Simulation summary

Calculations on GdLa3O (P4/mmm) with DFT-r2SCAN yield a net magnetization of 0.00 Bohr magnetons per atom.

With DFT-PBEsol, we obtain for CrCu3 (Pm-3m) (remark: not the ground state) a net magnetization of 1.03 Bohr magnetons per atom.

Calculations on CoNi3Se4 (P-43m) (-1% biaxial strain in the (110) plane) with DFT-r2SCAN yield a net magnetization of 0.18 Bohr magnetons per atom.

With DFT-r2SCAN, we obtain for Cr2TiNbN4 (Cm) a net magnetization of 0.00 Bohr magnetons per atom.

With WC, we obtain for Ni1 Re1 Sn1 (F-43m) (constrained to the MnNiSn lattice) a net magnetization of 0.64 Bohr magnetons per atom.

With DFT-PBEsol, we obtain for Cu1 Ni1 Pt2 Rh1 (P3m1) (under 3 GPa pressure) a net magnetization of 0.30 Bohr magnetons per atom.

Calculations on Lu1 Ni5 (P6/mmm) with DFT-HSE06 (remark: doubtful: the run may have ended in a false, metastable or unconverged electronic or spin state) yield a net magnetization of 0.38 Bohr magnetons per atom.

Calculations on cesium hexafluoroiridate(IV) (P-3m1) with DFT-r2SCAN yield a net magnetization of 0.11 Bohr magnetons per atom.

With DFT (LDA), we obtain for Co2 Fe1 Ni1 (I-4m2) (under biaxial strain of +1.6% in the (001) plane) a net magnetization of 1.53 Bohr magnetons per atom.

Calculations on CaBi3Fe3TiO12 (R3) with BEEF-vdW yield a net magnetization of 0.75 Bohr magnetons per atom.

Calculations on Fe3 Ni1 (Immm) with DFT-r2SCAN yield a net magnetization of 2.25 Bohr magnetons per atom.

Calculations on Cu3 Fe4 O12 Y1 (Im-3) (↑↑↓↓) with AM05 yield a net magnetization of 0.00 Bohr magnetons per atom.

Calculations on Al3 Co3 Pt2 (R-3m) with DFT-r2SCAN yield a net magnetization of 0.67 Bohr magnetons per atom.

With DFT-PBEsol, we obtain for As2 Mn1 O6 (P-31m) (120° spin spiral) a net magnetization of 0.00 Bohr magnetons per atom.

Calculations on Co2 Cu3 Ti5 (P3m1) with DFT-HSE06 yield a net magnetization of 0.39 Bohr magnetons per atom.

Calculations on C<sub>4</sub>H<sub>16</sub>Cl<sub>4</sub>FeN<sub>2</sub> (P2<sub>1</sub>/c) (under 0.5 GPa pressure) with rVV10 yield a net magnetization of 0.15 Bohr magnetons per atom.

With DFT (LDA), we obtain for MnCoGe (P63/mmc) a net magnetization of 0.86 Bohr magnetons per atom. In the lab, MnCoGe (P63/mmc) shows a saturation moment per atom of 0.92 μB (Ni2In type, approximate).

Calculations on Gd2 O2 Sb1 (I4/mmm) (constrained to the Sc<sub>2</sub>SbO<sub>2</sub> lattice) with DFT-PBEsol yield a net magnetization of 2.78 Bohr magnetons per atom.

Calculations on PtNiF2 (R-3m) (+1.2% biaxial strain in the (0001) plane) with rev-vdW-DF2 yield a net magnetization of 0.50 Bohr magnetons per atom.

With DFT-HSE06, we obtain for As1 Mn1 Na1 (P4/nmm) (under 4.5 GPa pressure) (remark: doubtful: it relaxed to a cell whose proportions differ from the given one's by over 8%) a net magnetization of 1.64 Bohr magnetons per atom.

Calculations on Mn2 Pb3 Sn1 (Fmm2) (under biaxial strain of +2.4% in the (001) plane) with v2-sregTM yield a net magnetization of 1.06 Bohr magnetons per atom.

Calculations on Ba3CoNb2O9 (P-3m1) (+4.5% shear strain between [0001] and [11-20]) with GAM yield a net magnetization of 0.20 Bohr magnetons per atom. As measured, unstrained Ba3CoNb2O9 (P-3m1) has a saturation moment per atom of 0.1 μB (powder, in a saturating field, 0.5 K, SQUID magnetometry).

Calculations on Al1 Fe1 Si1 (I4mm) with DFT (LDA) yield a net magnetization of 0.22 Bohr magnetons per atom.

With DFT-r2SCAN, we obtain for Co3 Ge2 Nb3 Si1 (P-62m) a net magnetization of 0.26 Bohr magnetons per atom.